Simulation summary

Compound; Space group; System; Theory; Remark; Result; experimental value
Al2In2PSb3; Pmm2, no. 25; -; MACE-MPA-0 (machine-learned potential); -; "transverse speed of sound in a polycrystal 2.165 km/s; elastic Debye temperature 231.9 K"; -
BaLa2Zn2; Cmmm, no. 65; fixed BaCa2Zn2 cell; HSE12s; without LO-TO splitting; highest zone-center phonon frequency 151 cm⁻¹; -
InNbSn; Cmcm, no. 63; -; PBEsol; -; elastic Debye temperature 325.7 K; -
AlPdRhTa; I4/mmm, no. 139; -; HSEsol; -; "density of states within about 0.4 eV of the Fermi level 0.290 states/eV per atom; shear modulus (Hill average) 119.4 GPa; Young's modulus (Hill average) 306.3 GPa; highest zone-centre vibration of the computed cell 366.1 cm⁻¹; Poisson's ratio (Hill average) 0.283; longitudinal speed of sound in a polycrystal 5.698 km/s"; -
SnV2; I4/mmm, no. 139; ε_biax = +2% in the (100) plane; HSE06; -; "density of states within about 0.2 eV of the Fermi level 0.408 states/eV per atom; mean Fermi velocity 4.741 10⁵ m/s; energy relative to the unstrained cell 8.909 meV/atom; mean in-plane stress, positive in tension 4.742 GPa"; -
2H-metallic silver; -; -; PBEsol; -; "resistivity times mean free path, ρλ (in the basal plane) 8.045 10⁻¹⁶ Ω m²; resistivity times mean free path, ρλ (along c) 8.666 10⁻¹⁶ Ω m²"; -
As2LaRhRu; I-4m2, no. 119; -; HSE06; -; formation energy -1.06 eV per atom; -
VNb5N6; R32; -; PBEsol; without LO-TO splitting; highest zone-center phonon frequency 642 cm⁻¹; -
GeTe2 (germanium ditelluride); P-3m1, no. 164; -; optB88-vdW; without LO-TO splitting; highest zone-center phonon frequency 148 cm⁻¹; -
MgCd2SeSTe; Cm; +2% biaxial strain in the (001) plane; HSE06; -; computed band gap 1.95 eV; -
Cr3FeMo2; R-3m, no. 166; uniaxial [11-20] strain of -1.5%; PET-OMat-S (machine-learned potential); -; volume 12.8 Å³ per atom; -
HTe2Y; P21/m, no. 11; -; GLLB-SC; -; hole mass (harmonic mean over directions) 0.387 m_e; -
Hf4W; I4/m, no. 87; -; r2SCAN; -; lowest optical phonon at the zone centre (negative if imaginary) 52.31 cm⁻¹; -
Ge3Si; P-3m1, no. 164; -; PBEsol+SOC; -; volume 22.2 Å³ per atom; -
Mn3Si (trimanganese silicide); Pm-3n, no. 223; -; r2SCAN-L; doubtful; volume 10.9 Å³ per atom; Mn3Si (Fm-3m): volume = 11.71 Å³/atom (diffraction)
thortveitite-type In2Ge2O7; C2/m; +0.5% biaxial strain in the (001) plane; PBEsol; -; computed band gap 1.95 eV; unstrained In2Ge2O7 (C2/m): band gap = 4.43 eV
GaHf4Pb; I422, no. 97; -; HSE06; -; "elastic constant C33 237.7 GPa; elastic constant C44 85.44 GPa; Poisson's ratio (Hill average) 0.244; longitudinal speed of sound in a polycrystal 4.156 km/s; transverse speed of sound in a polycrystal 2.419 km/s; elastic Debye temperature 287.5 K"; -
In3Na3S5Se; P31m, no. 157; pressurized to 2 GPa; HSE06; -; volume 20.9 Å³ per atom; -
Sc7Ti; P-6m2, no. 187; -; r2SCAN-L; -; density of states within about 0.4 eV of the Fermi level 1.706 states/eV per atom; -
Nb2Ta3V; R-3m, no. 166; -; PBEsol; -; volume 17.5 Å³ per atom; -
AsF6NiRb; P3, no. 143; fixed RbNiSbF6 cell; r2SCAN; without LO-TO splitting; highest zone-center phonon frequency 519 cm⁻¹; -
Br6NiSr; R-3m, no. 166; fixed RaNiBr6 cell; r2SCAN; -; "mean distance to the nearest neighbour 2.532 Å; mean distance from the Sr site to its 14 nearest neighbours 3.662 Å"; -
Bi2Se3 (dibismuth triselenide); P21/m, no. 11; ε_biax = -4.5% in the (100) plane; AM05; doubtful; "mean electronic relative permittivity 14.71; long-wavelength refractive index (mean over directions) 3.835"; unstrained Bi2Se3 (R-3m): electronic permittivity = 29 (single crystal, in the basal plane, infrared optics)
Ni2MoWGe4Si4; C222; on the lattice of Ti2MoWGe4Si4; HSE06; -; density of states within about 0.4 eV of the Fermi level 0.487 states/eV per atom; -
Ag3Au; I4/mmm, no. 139; ε_biax = -2% in the (001) plane; r2SCAN+D3(BJ)-ATM; -; volume 16.9 Å³ per atom; -
Ge4S4SeSn2Te; Cm, no. 8; ε_biax = -0.5% in the (001) plane; PET-MAD-S 1.6 (machine-learned potential); doubtful: it relaxed to a cell whose proportions differ from the given one's by over 8%; lowest optical phonon at the zone centre (negative if imaginary) 45.39 cm⁻¹; -
AcF2I; P-3m1; -; HISS; -; computed smallest direct gap 5.821 eV; -
Lu2Zn2AsSbO2; P4mm; -; PBEsol; -; "shear modulus (Hill average) 33.94 GPa; Young's modulus (Hill average) 89.30 GPa; elastic constant C11 186.1 GPa; elastic constant C12 36.47 GPa; elastic constant C13 43.62 GPa"; -
3R-TaS2; R3m; -2% biaxial strain in the (0001) plane; HSE06+D3(BJ); without LO-TO splitting; highest zone-center phonon frequency 428 cm⁻¹; unstrained TaS2 (2H, P63/mmc): highest zone-centre phonon = 404 cm⁻¹ (single crystal, 300 K, Raman spectroscopy)
Fe3W; Pm-3m, no. 221; -; rev-vdW-DF2; -; net magnetic moment 0.44 μB per atom; -
KLaRbTe4Y; P2/m, no. 10; -; PBEsol; without LO-TO splitting; highest zone-center phonon frequency 163 cm⁻¹; -
CuC4N2H4Cl2; C2/m; at 6 GPa; vdW-DF; -; volume 10.5 Å³ per atom; CuC4N2H4Cl2 (C2/m) at ambient pressure: volume = 11.66 Å³/atom (293 K, diffraction)